First-principles data

compound & space group & case & experimental value & functional & remark & average volume per atom [Å³/atom] \\
\hline
Cd$_2$HgTe$_3$ & I$\bar{4}$m2, tetragonal & - & - & vdW-DF2 & - & 39.8 \\
monteponite (cadmium(II) oxide) & - & - & volume = 12.94 Å³/atom (diffraction) & PBEsol & - & 13.0 \\
wurtzite BeSe & P63mc & -1.5% biaxial strain in the (0001) plane & - & MACE-MPA-0 (machine-learned potential) & - & 17.5 \\
In$_2$AlP$_3$ & Cc, monoclinic & - & - & PBEsol & - & 23.6 \\
Co$_5$Ge$_2$Si$_3$ & C2/m, monoclinic & - & - & PBEsol & - & 11.1 \\
Ge$_5$Si$_3$ & Pmm2, orthorhombic & ε_[100] = +1.5%, uniaxial & - & r²SCAN & - & 21.9 \\
Cu$_2$ZnSnSe$_4$ (CZTSe) & Amm2, orthorhombic & - & Cu2ZnSnSe4 (I-42m): volume = 22.93 Å³/atom (diffraction) & r²SCAN & - & 23.2 \\
In2AsSb & C222 & - & - & PBEsol & - & 24.5 \\
InGa$_3$Al$_2$P$_6$ & Pm, monoclinic & - & - & PBE & - & 21.7 \\
Na$_2$MgSn & P6$_3$/mmc, hexagonal & - & volume = 27.85 Å³/atom (293 K, diffraction) & PET-OMat-S (machine-learned potential) & - & 28.1 \\
Sc$_2$PCl & Fmmm, orthorhombic & at a pressure of 9 GPa & - & PBEsol & - & 17.1 \\
MoAl & Cmmm, orthorhombic & - & - & RPBE & - & 15.6 \\
1T-tin(IV) selenide & - & ε_[11$\bar{2}$0] = +0.5%, uniaxial & unstrained SnSe2 (P-3m1): volume = 25.73 Å³/atom (diffraction) & LDA & - & 24.6 \\
Pt3Au5 & P4mm & - & - & EAM (force field) & - & 16.3 \\
ferroelectric lithium tantalate & R3c, rhombohedral & (0001) biaxial strain, ε = +2.25% & unstrained LiTaO3 (R3c): volume = 10.57 Å³/atom (293 K, diffraction) & PBE & - & 11.2 \\
ZrGe2SiS8 & C2/m & - & - & LDA & - & 18.5 \\
SnGe & F222, orthorhombic & - & - & PBEsol & - & 22.8 \\
SiGe & P3m1, trigonal & ε_[11$\bar{2}$0] = +2.4%, uniaxial & - & PET-OMat-S (machine-learned potential) & - & 22.3 \\
rock-salt zinc(II) oxide & - & - & ZnO (P63mc): volume = 11.90 Å³/atom (293 K, diffraction) & PBEsol & - & 9.8 \\
CsRb & P4/mmm & -2.4% biaxial strain in the (001) plane & - & SevenNet-l3i5 (machine-learned potential) & - & 103.7 \\
La$_6$ZnAlC$_2$ & P4/mmm, tetragonal & - & - & PBEsol & - & 26.9 \\
Mo4SSe7 & Pm & +0.75% biaxial strain in the (001) plane & - & GFN1-xTB (tight binding) & doubtful: it relaxed to a cell whose proportions differ from the given one's by over 8% & 20.2 \\
Na$_6$CTe & Pmmm, orthorhombic & - & - & WC & - & 31.9 \\
FeCo2 & P-6m2 & - & - & PBEsol & - & 10.3 \\